Calculations on B2 TiAu in Pm-3m with GGA-PBE yield a density of 11.60 g/cm³, a mean distance to the nearest neighbour of 2.834 Å, a lattice constant a of 3.272 Å and a mean distance from the Au site to its 8 nearest neighbours of 2.834 Å. As measured, it has a = 3.254 Å (diffraction).

With r²SCAN, we obtain for Ga2Al2N3As in Cm (-1.5% uniaxial strain along [001]) a density of states within about 0.2 eV of the Fermi level of 0.034 states/eV per atom.

With LDA, we obtain for wurtzite SiGe in P63mc a bulk modulus of 86 GPa.

Calculations on In4Ga4SSe7 in Pm (+2.4% uniaxial deformation along [010], cell otherwise fixed) with PBE+D3(BJ) (remark: doubtful: the gap is so narrow that the bands may be inverted) yield a hole mass (harmonic mean over directions) of 0.121 m_e.

Calculations on Au2PdInSn4 in P2/m with GGA-PBEsol yield a density of states within about 0.2 eV of the Fermi level of 0.428 states/eV per atom.

Calculations on C2Si3 in Cm (-2.4% uniaxial strain along [100]) with GGA-PBEsol yield a lattice constant a of 16.69 Å, a lattice constant b of 3.148 Å, a lattice constant c of 4.646 Å, a density of 3.051 g/cm³, a mean distance to the nearest neighbour of 1.824 Å and a shortest distance from C to its first shell of neighbours of 1.562 Å.

Calculations on SrAg4PbO4 in C2 with HSE yield a calculated smallest direct gap of 3.045 eV.

With r²SCAN+D3(BJ), we obtain for cubic cadmium monosulfide in F-43m (at 4 GPa) a volume of 23.6 Å³ per atom. Experiment gives CdS (F-43m) at ambient pressure a volume of 24.81 Å³/atom (diffraction).

Calculations on CrFeCuIn in P4mm (at 4 GPa) with SevenNet-l3i5 (machine-learned potential) (remark: not the ground state) yield a volume of 14.1 Å³ per atom.

Calculations on Al2O3 (aluminum(III) oxide) in R3m ((0001) in-plane biaxial strain of -2%) with PBE0@PBE yield a calculated smallest direct gap of 6.798 eV. In experiments on unstrained Al2O3 (α, R-3c), the band gap is 8.8 eV (direct).

Calculations on a 2D sheet of TiPbPBr with SevenNet-l3i5 (machine-learned potential) yield a formation energy of -0.71 eV per atom.

With r²SCAN+SOC, we obtain for C15 MgZn2 in Fd-3m (remark: without LO-TO splitting) a highest zone-center phonon of 277 cm⁻¹.